First-principles data

Zr36N (P-3m1) (no spin) was studied in DFT (r2SCAN), where its atomic volume equals 23.0 Å³/atom.
intermetallic Ca₄Ag₃In (R3̄m, no. 166) was studied in DFT (r2SCAN), where its atomic volume equals 25.8 Å³/atom.
Within HSEsol, sulvanite Cu3NbTe4 (P-43m) is found to have an atomic volume of 25.9 Å³/atom.
scandium molybdenum oxide (ScMo₂O₆) (P2₁/c, no. 14) was studied in r2SCAN+rVV10, where its atomic volume equals 11.3 Å³/atom.
MoIn7Ga8Sb16 (I-42m) was studied in r2SCAN+rVV10, where its atomic volume equals 31.2 Å³/atom.
Within DFT (r2SCAN), tristrontium aluminate (I4/mmm, no. 139) is found to have an atomic volume of 12.9 Å³/atom.
Within r2SCANh, sodium indium telluride (NaInTe₂) (Ibam, no. 72) is found to have an atomic volume of 32.1 Å³/atom. Experiment gives NaInTe2 (I4/mcm) a volume of 31.53 Å³/atom (diffraction).
niobium ruthenium boride (Nb₂RuB₂) (P4/mnc, no. 128) was studied in revTPSS, where its atomic volume equals 11.7 Å³/atom.
thallium bismuth indium selenide (TlBi₁₁In₂₀Se₄₈) (F222, no. 22) was studied in HSEsol, where its atomic volume equals 28.0 Å³/atom.
tantalum tungsten boride (TaWB) (Cm, no. 8) was studied in DFT (r2SCAN), where its atomic volume equals 12.9 Å³/atom.
Within r2SCAN+rVV10, Rb2AgNbSe4 (Fddd) is found to have an atomic volume of 31.7 Å³/atom. In the lab, it shows a volume of 32.20 Å³/atom (diffraction).
PbSb₂Te₄ (R3̄m, no. 166) was studied in r2SCAN+rVV10, where its atomic volume equals 33.4 Å³/atom.
Within DFT (r2SCAN), barium divanadate (P1̄, no. 2) is found to have an atomic volume of 16.4 Å³/atom.
AgBe₄Cd₃Sn₈P₁₆ (I4̄, no. 82) was studied in DFT (r2SCAN), where its atomic volume equals 22.3 Å³/atom.
Within DFT (r2SCAN), tantalum tungsten boride (Ta₂WB₂) (P4/mbm, no. 127) is found to have an atomic volume of 12.2 Å³/atom.
Within DFT (r2SCAN), intermetallic Mg₂CoGa₃ (P6₃/mmc, no. 194) is found to have an atomic volume of 15.6 Å³/atom.
intermetallic Sr₂In₃Al (P3m1, no. 156) was studied in DFT (r2SCAN), where its atomic volume equals 28.7 Å³/atom.
intermetallic YSc₂Mg₂ (I4/mmm, no. 139) was studied in DFT (r2SCAN), where its atomic volume equals 25.5 Å³/atom.
calcium cadmium zirconium oxide (Ca₂₃CdZr₄O₃₂) (Cmmm, no. 65) was studied in r2SCAN0, where its atomic volume equals 14.3 Å³/atom.
Within r2SCAN+D4, Nb₂WSe₂S₄ (Cm, no. 8) is found to have an atomic volume of 20.1 Å³/atom.
Within DFT (r2SCAN), scandium zirconium arsenide (ScZrAs₂) (I4₁/amd, no. 141) is found to have an atomic volume of 20.3 Å³/atom.
Within DFT (r2SCAN), Sr3BiN (Pm-3m) is found to have an atomic volume of 28.5 Å³/atom.
ScB3O6 (Ibam) was studied in DFT (r2SCAN), where its atomic volume equals 8.9 Å³/atom.
MgHfO3 (R3c) was studied in r2SCAN+rVV10, where its atomic volume equals 11.2 Å³/atom.